Computed values

In experiments on C10H12O8 (P-1) at ambient pressure, the volume is 9.75 Å³/atom (110 K, diffraction). We ran r²SCAN+D3(BJ) on C10H12O8 (P-1) (at 4 GPa) and found that its volume is 8.0 Å³/atom.
We ran GGA-PBEsol on Zr4Pd5In (P4/mmm) (+1% axial strain in the [110] direction) and found that its calculated band gap is 0.00 eV.